Simulation summary

crystal  space group  system  lab value  functional  remark  result
Sn2Ge5Si  P3m1  +2.25% uniaxial strain along [0001], other dimensions held  -  PBEsol  -  mean nearest-neighbor separation 2.510 Å; shortest Ge–neighbor distance in the first coordination shell 2.452 Å; longest Ge bond length in the first coordination shell 2.702 Å
GaB2N2P  P3m1  -  -  PBEsol  doubtful  relative permittivity εr (electronic contribution, averaged over directions) 7.195; orientationally averaged refractive index in the long-wavelength limit 2.682
CuInSn2P4  I-4  -  -  PET-OMAD-S (machine-learned potential)  without LO-TO splitting  maximum zone-center phonon frequency (no LO-TO splitting) 340 cm^-1
rutile HfO2  P42/mnm  -  HfO2 (monoclinic, P21/c): smallest direct gap 5.61 eV (powder, 300 K, diffuse reflectance)  SCAN  -  calculated direct band gap 4.425 eV
ZrN  P63/mmc  -  -  r2SCAN  without LO-TO splitting  maximum zone-center phonon frequency (no LO-TO splitting) 623 cm^-1
hexagonal AlB2N3  P63/mmc  at 6 gigapascals  -  SevenNet-l3i5+D3(BJ) (machine-learned potential)  -  average volume per atom 9.3 Å³ per atom
trigonal magnesium zinc oxide Mg2ZnO3  P-3m1  -  -  PET-OMat-S (machine-learned potential)  -  average volume per atom 9.8 Å³ per atom
cubic calcium tantalum oxide Ca3TaO4  Pm-3m  cell parameters taken from Ca3VO4  -  PET-OMat-S (machine-learned potential)  -  isotropic shear modulus μ (Hill approximation) 60.02 GPa; Hill Young's modulus EH 147.5 GPa; C11 200.7 GPa; C12 35.37 GPa; C44 48.33 GPa; Poisson's ratio (Hill) 0.228
dolomite-type MgB2SnO6  -  -  volume 9.55 Å³/atom (diffraction)  PBEsol  -  average volume per atom 9.6 Å³ per atom
tetragonal titanium zirconium oxide TiZrO4  P-4m2  -  TiZrO4 (alloy, Pbcn): band gap 3.65 eV (diffuse reflectance at room temperature)  PBE  -  calculated VBM–CBM gap 2.45 eV
SnC3O8  C2  -  -  WC  -  electron band mass 0.70 mₑ
rhombohedral Li4PCl  R-3m  under biaxial strain of +2% in the (0001) plane, other dimensions fixed  -  LDA  -  calculated direct band gap 0.593 eV
rhombohedral Cd5S3Se2  R-3m  -  -  PBEsol  -  average volume per atom 20.8 Å³ per atom
rhombohedral CrRuCl3Br3  R3  -  -  rev-vdW-DF2  -  D_calc 4.356 g/cm3; mean nearest-neighbor separation 2.405 Å; unit cell dimension a 6.140 Å; lattice parameter c 17.48 Å; average distance from the Ru site to its 6 nearest neighbors 2.435 Å
rhombohedral MoSeTe  R3m  -1.2% isotropic strain within the (0001) plane  -  LDA  without LO-TO splitting  maximum zone-center phonon frequency (no LO-TO splitting) 325 cm^-1
titanium nitride TiN  -  uniaxial strain ε = +0.8% along [111]  -  PBE  -  density of states within about 0.2 eV of the Fermi energy 0.429 states/eV per atom; avg. Fermi velocity vF 6.944 10⁵ m/s; strain energy 0.742 meV atom⁻¹; uniaxial stress (tension positive) 3.367 GPa
orthorhombic Ti10Ge5Si  Amm2  +3% isotropic strain within the (100) plane  -  PBE  -  density of states within about 0.4 eV of the Fermi energy 0.720 states/eV per atom
Mo4S3Se5  P3m1  P3m1 order with 30% unlike pairs  -  PBE+D3(BJ)  -  formation enthalpy -0.80 eV/atom
monoclinic hafnium zirconium titanium oxide HfZrTi2O8  Pm  uniaxial strain ε = -2% along [001]  -  PBEsol  doubtful  hole effective mass (harmonic mean over directions) 2.574 mₑ
CuPt-type InGaP2  -  +3% isotropic strain within the (0001) plane  unstrained Ga0.5In0.5P (CuPt-ordered, R3m): band gap 1.85 eV (298 K, ordered alloy, smallest gap observed)  HSE06@PBE  -  calculated VBM–CBM gap 0.99 eV
WSnS4  I-4  -  -  PBEsol  -  calculated direct band gap 0.751 eV
tetragonal Zr5SiN8  I-4  -  -  PET-OMat-S (machine-learned potential)  -  formation enthalpy -1.37 eV/atom
triclinic La3Y3TaNbSe14  P1  -  -  PBEsol  -  formation enthalpy -1.48 eV/atom
TiTaW2Mo4  R-3m  +1% biaxial strain in the (0001) plane, other dimensions held  -  EAM (force field)  -  strain energy 5.615 meV atom⁻¹; average in-plane stress (tensile positive) 5.453 GPa